Simulation summary

Ba4HgCdSn2 (10-10) surface in R-3m, No. 166, 3.5 Å slab by PET-MAD-S 1.6 (machine-learned potential) → surface energy 0.50 J/m²
MgZnSi2O6 in R3, No. 146 by rigid-ion Morse (force field) → transverse speed of sound in a polycrystal 4.229 km/s, elastic Debye temperature 674.0 K
BeCo2Si (110) surface in Fm-3m, No. 225, 7.5 Å slab by LDA → density of states within about 0.2 eV of the Fermi level 0.663 states/eV per atom
Mg5SSe3Te (100) surface in Imm2, No. 44, 4.3 Å slab by AM05 → electron affinity 2.78 eV
NbSi3C4 in P3m1, N substituting for C (site 2 of 4), 1 in 16 by PBEsol → density of states within about 0.4 eV of the Fermi level 0.252 states/eV per atom
Ga2Al3P3As2 (010) surface in Cm, No. 8, 5.9 Å slab by PBE → theoretical smallest direct gap 0.617 eV
hexagonal gallium telluride, 2D slab, 1 ML by PBE+D3 → theoretical band gap 1.52 eV [experimental value: GaTe (P63/mmc): smallest direct gap 1.45 eV (film, optical transmission)]
TaMoN2 (10-10) surface in P-3m1, No. 164, 5.0 Å slab by PBE (remark: doubtful: it includes the strain energy of another functional's geometry) → surface energy 1.91 J/m²
Ag2Al5 (11-20) surface in R-3m, No. 166, 7.2 Å slab by PBEsol → mean distance to the nearest neighbour 2.718 Å, distance between the film's outermost nuclei 5.684 Å, shortest distance between two atoms 2.683 Å
WGeSi in Cmcm, (001) surface, 11.5 Å film by PW91 (remark: doubtful: it includes the strain energy of another functional's geometry) → surface energy 1.84 J/m²
HfSnTe4, 2D slab by LDA → density of states within about 0.4 eV of the Fermi level 0.400 states/eV per atom
Sn2SeTe in R-3m, (11-20) surface, 8.7 Å film by revPBE → electron affinity 3.77 eV
TaPbS2 in P63/mmc, (11-20) surface, 4.9 Å film by LDA → mean distance to the nearest neighbour 2.491 Å, distance between the film's outermost nuclei 3.511 Å, shortest distance between two atoms 2.340 Å
CdZnIn4O8 in F-43m, No. 216 by rSCAN → theoretical widest gap near the Fermi level 1.725 eV, theoretical gap between filled and empty levels 1.725 eV
ScVB2 in P21/m, (010) surface, 7.6 Å film by PET-OMat-S (machine-learned potential) → surface energy 2.49 J/m²
CrOBr, sheet by rev-vdW-DF2 → net magnetic moment 1.00 μB per atom